Calculated properties

ordered MoSe1.5Te0.5 (space group P3m1, No. 156), -1.2% biaxial strain parallel to (0001) | DFT-PBE | directional harmonic mean hole mass ⟨1/mh*⟩⁻¹ 1.427 mₑ
trigonal Te (space group P3121) | DFT (LDA) (remark: doubtful) | VRH shear modulus G 25.70 GPa | Hill Young's modulus EH 63.86 GPa | elastic stiffness constant C11 61.08 GPa | elastic stiffness constant C12 15.51 GPa | elastic stiffness constant C13 37.82 GPa | elastic stiffness constant C33 95.11 GPa [measured: shear modulus 15.7 GPa (A8), Young's modulus 41 GPa, C11 34.4 GPa (trigonal, single crystal, 298 K), C12 9 GPa (single crystal, 293 K, ultrasonic), C13 24.9 GPa (trigonal, single crystal, 298 K), C33 72.2 GPa (single crystal, 295 K, sound velocity)]
TaSSe, atomically thin sheet | LDA (VWN) | calculated energy gap 0.00 eV
SnSi5C6 (space group R3) | PBE+D3(BJ) | directional harmonic mean hole mass ⟨1/mh*⟩⁻¹ 0.653 mₑ
wurtzite AlP (space group P63mc, No. 186) | GW (G0W0 from PBE) | calculated energy gap 2.81 eV [measured: AlP (F-43m): band gap 2.5 eV]
CoIn3 (space group P63/mmc) | DFT-PBE (remark: doubtful) | density of electronic states g(E) within roughly 0.2 eV on either side of the Fermi level 0.766 states/eV per atom
Sb2SSeI2 (space group Pmn21), +2.4% uniaxial strain along [010] | HSE06@PBE | calculated lowest direct band-gap energy E_dir 2.166 eV
Ru5Ga3 (space group Cmmm, No. 65) | DFT-PBE | E_form -0.10 eV per atom
Bi2Te3, atomically thin sheet | DFT-PBEsol | ionization energy 5.25 eV
VSnS4 (space group P3m1, No. 156), -2.25% biaxial strain parallel to (0001) | MACE-MPA-0+D3(BJ) (machine-learned potential) | elastic strain energy 10.56 meV per atom | avg. in-plane stress (+ = tension) -4.037 GPa
B1 HfN, at a pressure of 20 GPa | DFT-r2SCAN | cell volume per atom 10.8 A^3/atom [measured: HfN (Fm-3m) at ambient pressure: volume 11.53 Å³/atom (diffraction)]
ordered In0.5Al0.5Sb (space group P-6m2, No. 187) | PBE+D3(BJ) | density of electronic states g(E) within roughly 0.2 eV on either side of the Fermi level 0.660 states/eV per atom | mean magnitude of the group velocity on the Fermi surface 5.673 10⁵ m/s
Rb5PF2 (space group P4/mmm, No. 123) | PBE+D3(BJ) | crystal density 2.981 g/cc | average nearest-neighbor distance 2.850 Å | unit-cell parameter a 5.484 Å | lattice parameter c 9.193 Å | average distance from the F site to its 5 nearest neighbors 2.756 Å
Sc4Co7Ge6 (space group Im-3m, No. 229), +1.6% strain applied along the [111] axis | DFT (LDA) | unit-cell parameter a 7.684 Å | crystal density 7.528 g/cc | average nearest-neighbor distance 2.452 Å | shortest Ge–neighbor distance in the first coordination shell 2.370 Å | longest Ge–X distance (X = first-shell neighbor) 2.435 Å | mean ε_trans -0.347 % [measured: unstrained Sc4Co7Ge6 (U4Re7Si6 type, Im-3m): a = 7.85 Å]
ScY2AlO6 (space group R3) | DFT-PBEsol | elastic stiffness constant C33 202.7 GPa | elastic stiffness constant C44 76.93 GPa | isotropic Poisson ratio (VRH) 0.308 | polycrystalline longitudinal sound velocity 7.477 km s⁻¹ | polycrystalline transverse sound velocity 3.939 km s⁻¹ | elastic-constant Debye temperature TD 572.8 K
ordered Zr0.25Ti0.75O2 (space group Cmmm, No. 65), under biaxial strain of -2.4% in the (010) plane, other dimensions fixed | DFT-PBE | average nearest-neighbor distance 1.944 Å | shortest Zr–neighbor distance in the first coordination shell 2.048 Å | longest Zr–X distance (X = first-shell neighbor) 2.091 Å
Zn2SSe (space group P3m1), +2.25% biaxial strain in the (0001) plane, other dimensions held | PBEsol+D3 | electron effective mass m* 0.13 mₑ
Cr2Tl (space group I4/mmm), +0.5% uniaxial strain along [001] | DFT-r2SCAN | softest optical mode frequency at q = 0 (negative if unstable) 123.1 1/cm
Mn6Pt5Cu (space group Pmmm, No. 47) | PET-OMat-S (machine-learned potential) | E_form -0.29 eV per atom
AuInTe2 (space group R3m, No. 160) | WC | density of electronic states g(E) within roughly 0.2 eV on either side of the Fermi level 0.243 states/eV per atom | mean magnitude of the group velocity on the Fermi surface 4.079 10⁵ m/s
InCuO (space group P2/c) | MACE-MPA-0 (machine-learned potential) (remark: doubtful: it relaxed to a cell whose proportions differ from the given one's by over 8%) | VRH shear modulus G 10.29 GPa | Hill Young's modulus EH 28.20 GPa | isotropic Poisson ratio (VRH) 0.370 | polycrystalline longitudinal sound velocity 2.916 km s⁻¹ | polycrystalline transverse sound velocity 1.326 km s⁻¹ | elastic-constant Debye temperature TD 168.7 K
Ba2FeNbO6 (space group I4/mmm, No. 139) | WC (remark: doubtful: the gap is so narrow that the bands may be crossed or inverted) | calculated energy gap 0.05 eV
MoIrGe (space group P4/nmm) | DFT-PBE (remark: doubtful: it includes the strain energy of another functional's geometry) | E_form -0.03 eV per atom
Ga3AlSb2As2 (space group Pmm2, No. 25), +3% biaxial strain parallel to (100) | DFT-PBEsol | elastic strain energy 16.47 meV per atom | avg. in-plane stress (+ = tension) 3.325 GPa
CaAl2Si2-type BaCd2As2 (space group P-3m1, No. 164) | DFT-PBE | bulk modulus B0 44 GPa
antiperovskite La3InC | PET-MAD-S 1.6 (machine-learned potential) | cell volume per atom 28.2 A^3/atom
TiPdSi4 (space group R-3m, No. 166) | DFT-PBEsol | crystal density 4.702 g/cc | average nearest-neighbor distance 2.464 Å | unit-cell parameter a 3.696 Å | lattice parameter c 23.88 Å | average distance from the Pd site to its 8 nearest neighbors 2.520 Å
Mn3IrN (space group P-4m2, No. 115) | MACE-MPA-0 (machine-learned potential) (remark: doubtful) | cell volume per atom 11.1 A^3/atom [measured: Mn3IrN (Pm-3m): volume 11.98 Å³/atom (diffraction)]
Mg2ZnO3 (space group P-3m1, No. 164), -1% biaxial strain parallel to (11-20) | PBEsol+D3 | electron effective mass m* 0.31 mₑ
HfTa3Si4 (space group Pmm2, No. 25) | DFT-PBE | crystal density 10.48 g/cc | average nearest-neighbor distance 2.674 Å | unit-cell parameter a 3.333 Å | unit-cell edge length b 8.029 Å | lattice parameter c 4.936 Å | average distance from the Ta site to its 12 nearest neighbors 2.890 Å
Bi3SbTe6 (space group R3m, No. 160), -2% biaxial strain parallel to (0001) | GFN1-xTB (tight binding) | cell volume per atom 29.7 A^3/atom
TiPtTe4 (space group P2/m, No. 10), at a pressure of 4 GPa | PBE+D3(BJ) | total magnetic moment per atom 0.02 μ_B/atom